Relaxed structures from a DFT study of Rh on Zn's site in ZnS (F-43m)

They can include metastable forms and reference structures, such as a clean host or a free molecule. Learned potentials proposed many of the starting structures, and made any amorphous part.

A periodic cell (RhS27Zn26, charge -2, net moment 1 μB), relaxed in DD-RSH-CAM:
54
Lattice="-8.0852 0 8.0852 0 8.0852 8.0852 -8.0852 8.0852 0" pbc="T T T"
Zn -0.397 2.134 2.075
Zn -5.402 2.711 2.712
Zn -8.116 5.463 2.66
Zn -5.231 8 2.795
S -9.475 9.395 4.04
S -4.035 4.046 4.068
S -6.707 6.712 4.072
Zn -5.395 5.366 5.443
Zn -8.067 8.111 5.362
Zn -2.654 8.089 5.439
Zn -10.722 10.808 5.392
S -9.403 6.738 6.729
S -12.069 9.431 6.713
S -6.73 9.447 6.733
S -9.4 12.167 6.742
S -6.717 3.993 6.779
S -4.034 6.723 6.76
Zn -8.065 5.381 8.094
Zn -10.762 8.085 8.093
Zn -5.38 8.103 8.087
Zn -13.37 10.776 8.119
Zn -8.071 10.814 8.086
Zn -10.672 13.569 8.139
Rh -8.035 0.507 8.343
S -9.489 4.085 9.385
S -12.063 6.684 9.434
S -6.725 6.742 9.439
S -9.411 9.44 9.443
S -12.049 12.194 9.441
S -6.727 12.156 9.446
S -9.365 14.94 9.425
S -4.057 9.448 9.453
S -14.429 9.502 9.66
Zn -10.73 5.386 10.823
Zn -8.075 8.084 10.808
Zn -10.77 10.804 10.804
Zn -13.538 13.388 10.826
Zn -10.811 16.102 10.778
S -14.965 12.055 12.029
S -9.402 12.153 12.144
S -12.183 14.793 12.138
S -9.401 6.73 12.167
S -12.059 9.45 12.197
S -6.731 9.439 12.158
Zn -13.549 10.849 13.373
Zn -8.133 10.741 13.533
Zn -16.014 13.498 13.493
Zn -10.796 13.48 13.48
Zn -13.509 16.132 13.545
S -9.506 9.454 14.841
S -12.21 12.166 14.79
S -14.901 14.936 14.908
Zn -10.838 10.813 16.107
Zn -13.538 13.572 16.126

A periodic cell (RhS27Zn26, charge -3), relaxed in DD-RSH-CAM:
54
Lattice="-8.0852 0 8.0852 0 8.0852 8.0852 -8.0852 8.0852 0" pbc="T T T"
Zn -0.375 2.121 2.06
Zn -5.376 2.716 2.708
Zn -8.122 5.472 2.66
Zn -5.209 7.949 2.876
S -4.016 4.063 4.069
S -6.716 6.685 4.112
S -9.482 9.425 4.053
Zn -8.071 8.124 5.358
Zn -10.737 10.826 5.433
Zn -5.331 5.406 5.469
S -6.76 4.107 6.706
S -9.439 6.774 6.73
S -12.118 9.426 6.688
S -6.725 9.452 6.74
S -3.979 6.747 6.791
S -9.401 12.193 6.766
Zn -6.023 2.122 7.717
Zn -13.51 5.476 8.048
Zn -8.082 5.417 8.088
Zn -10.811 8.124 8.096
Zn -5.367 8.104 8.092
Zn -8.082 10.815 8.09
Rh -7.846 0.609 8.325
Zn -10.702 13.538 8.261
S -12.164 12.108 9.315
S -9.467 4.106 9.407
S -6.727 6.756 9.443
S -9.43 9.449 9.446
S -4.026 9.457 9.447
S -6.719 12.153 9.449
S -9.313 14.975 9.416
S -12.057 6.686 9.456
S -14.363 9.55 9.899
Zn -10.881 10.843 10.731
Zn -10.701 5.405 10.839
Zn -8.078 8.103 10.804
Zn -13.505 13.316 10.751
Zn -10.776 16.097 10.777
S -6.722 9.456 12.145
S -14.939 12.105 12.091
S -9.449 12.15 12.087
S -12.171 14.759 12.084
S -9.381 6.749 12.19
S -12.002 9.442 12.251
Zn -13.523 10.842 13.374
Zn -8.151 10.796 13.498
Zn -15.994 13.54 13.549
Zn -10.79 13.482 13.465
Zn -13.479 16.097 13.48
Zn -10.659 8.132 13.597
S -12.17 12.152 14.807
S -9.364 9.451 14.891
S -14.843 14.976 14.941
Zn -10.76 10.796 16.101
